Ce$_7$La$_4$O$_{20}$ [P-1, #2] / r²SCAN / volume: 15.1 Å³/atom
Al$_2$FeS$_4$ [P-3m1, #164] / r2SCAN+rVV10 / volume: 19.9 Å³/atom
Sn$_2$Y [Cmcm, #63] / r²SCAN / volume: 26.4 Å³/atom
Sn$_2$Cu$_2$Ba [C2/m, #12] / vdW-DF-cx / volume: 23.3 Å³/atom
tetragonal LaC$_2$ / r²SCAN / volume: 17.1 Å³/atom; vs experimental value: volume = 16.95 Å³/atom (diffraction)
Ir$_2$Sc$_6$O [P2$_1$/c, #14] / r²SCAN / volume: 18.6 Å³/atom
Ga$_2$Zn$_4$O$_7$ [P6$_3$/mmc, #194] / r²SCAN / volume: 11.2 Å³/atom
ScHf [Pmma] / r²SCAN / volume: 23.1 Å³/atom
Cd$_7$MgO$_8$ [Fm-3m, #225] / HSE06 / volume: 12.6 Å³/atom
Ru3Ir7 [C2/m] / r²SCAN / volume: 14.0 Å³/atom
Ni6H [P-3m1] / r²SCAN / volume: 9.3 Å³/atom
Al$_2$S$_3$ [Cc, #9], without spin polarization / HSEsol / volume: 21.1 Å³/atom